{"compound": "Ta2Ba4O9", "space_group": "P63/m", "system": "substitutional Br impurity at the O site (Br_O) (4-fold site), 1 out of 18", "method": "vdW-DF2", "remark": "doubtful: differences from other cells or methods may come from unequal k-meshes, smearings or other settings", "maximum site-projected spin moment [Bohr magnetons]": 0.551}
{"compound": "(1 1 0) Al3Ni2Pd surface", "space_group": "P4/mmm", "system": "film 4.1 angstroms in thickness", "method": "PBEsol", "electronic DOS in a window of about ±0.2 eV centered on the Fermi energy [states/eV per atom]": 0.599}
{"compound": "NiPt5GeSi2", "space_group": "Amm2", "method": "PBEsol", "B_0 [GPa]": 215}
{"compound": "AlIr3V2", "space_group": "P4/mmm", "method": "MS-PBEl", "electronic DOS in a window of about ±0.4 eV centered on the Fermi energy [states/eV per atom]": 0.736}
{"compound": "(1 0 1) AlCoFe4 surface", "space_group": "P4/mmm", "system": "film 10.7 angstroms in thickness", "method": "PBEsol+DMFT", "calculated band-gap energy [eV]": 0.00}
{"compound": "NbLuO4", "space_group": "I41/amd", "method": "HSE06", "remark": "doubtful: two programs disagree under PBEsol", "enthalpy of formation [eV atom⁻¹]": -3.21}
{"compound": "Al2CaO4", "space_group": "P21/m", "system": "substitutional Ti impurity at the Al site (Ti_Al) (site 2 of 2), 1 out of 16", "method": "r2SCAN+rVV10", "substitution energy [eV]": 1.39}
{"compound": "(1 0 0) Al2Nb3 surface", "space_group": "P4/mbm", "system": "film 10.4 angstroms in thickness", "method": "r2SCAN", "surface formation energy [J m-2]": 2.63}
{"compound": "Zr5HfSc2N8", "space_group": "I4/mmm", "method": "rev-vdW-DF2", "remark": "doubtful: it includes the strain energy of another functional's geometry", "E_mix (ref. ScZr3N4 and ScHf3N4, both Pm-3m) [meV atom⁻¹]": -1.872}
{"compound": "Si7C5Ge2", "space_group": "Imm2", "method": "PBEsol", "electronic DOS in a window of about ±0.4 eV centered on the Fermi energy [states/eV per atom]": 0.114}
{"compound": "Hf8C4N3", "space_group": "C2/m", "system": "substitutional Nb impurity at the Hf site (Nb_Hf) (next to 4 C and 1 N), 1 out of 16", "method": "BEEF-vdW", "electronic DOS in a window of about ±0.4 eV centered on the Fermi energy [states/eV per atom]": 0.245}
{"compound": "Ga2CuPt4La", "space_group": "R-3m", "method": "HSE06", "remark": "doubtful: it includes the strain energy of another functional's geometry", "enthalpy of formation [eV atom⁻¹]": -0.86}
{"compound": "Al4Y3Ge2", "space_group": "P31m", "system": "neutral Al-on-Ge antisite defect (Al_Ge), 27 atoms/cell", "method": "HSE06", "remark": "doubtful: the average over energy may be far from the value at the Fermi level itself, and can even change the other way", "electronic DOS in a window of about ±0.4 eV centered on the Fermi energy [states/eV per atom]": 0.339}
{"compound": "Ti8CN4", "space_group": "R-3m", "system": "neutral Ar interstitial, 26-atom cell", "method": "HSE06", "electronic DOS in a window of about ±0.4 eV centered on the Fermi energy [states/eV per atom]": 0.404}
{"compound": "FeHfGe", "space_group": "I4/mmm", "method": "PBEsol", "total magnetic moment per atom [μB per atom]": 0.52}
{"compound": "(1 0 0) BiVO3 surface", "space_group": "Pnma", "system": "film 5.6 angstroms in thickness", "method": "r2SCAN", "electron affinity [eV]": 3.58}
{"compound": "CmO2", "space_group": "Fm-3m", "system": "substitutional Ta impurity at the Cm site (Ta_Cm), 1 out of 8", "method": "PBEsol+U+SOC", "remark": "doubtful", "electronic DOS in a window of about ±0.4 eV centered on the Fermi energy [states/eV per atom]": 0.456}
{"compound": "Bi2Au3K2Fr", "space_group": "R-3m", "method": "r2SCAN", "c33 [GPa]": 33.52, "c44 [GPa]": 14.54, "Poisson's ratio (Voigt–Reuss–Hill average)": 0.283, "longitudinal wave velocity of the polycrystalline aggregate [km/s]": 2.010, "shear sound speed (polycrystalline) [km/s]": 1.106, "Θ_D (elastic) [K]": 113.5}
{"compound": "orthorhombic FeSi2", "system": "substitutional Pd impurity at the Si site (Pd_Si) (site 2 of 2), 1 out of 16", "method": "BEEF-vdW", "calculated electronic gap between occupied and empty levels [eV]": 0.135}
{"compound": "AlCuPdRh", "space_group": "F-43m", "system": "neutral vacant Rh site (Va_Rh), 32 atoms/cell", "method": "N12", "electronic DOS in a window of about ±0.4 eV centered on the Fermi energy [states/eV per atom]": 0.298}
{"compound": "(0 1 0) Zn4MgO5 surface", "space_group": "Immm", "system": "film 4.3 angstroms in thickness", "experimental value": "Zn0.8Mg0.2O (P63mc): electron affinity = 3.7 eV (film, UPS and UV-vis Tauc gap)", "method": "LDA", "electron affinity [eV]": 4.14}
{"compound": "Zn2AuPd8", "space_group": "Immm", "system": "substitutional Al impurity at the Zn site (Al_Zn), 1 out of 6", "method": "r2SCAN", "substitution energy [eV]": -1.45}
{"compound": "(0 1 0) wolframite-type NbGaO4 surface", "system": "film 5.6 angstroms in thickness", "method": "EV93", "remark": "doubtful: the cells may differ in a second way, such as a distortion that only some of them made, so their differences needn't come from the stated change", "E_vac − E_VBM [eV]": 6.89}
{"compound": "HfZrSnS6", "space_group": "R3", "system": "sheet, 1 layer", "method": "HSE12", "calculated direct band gap [eV]": 2.349}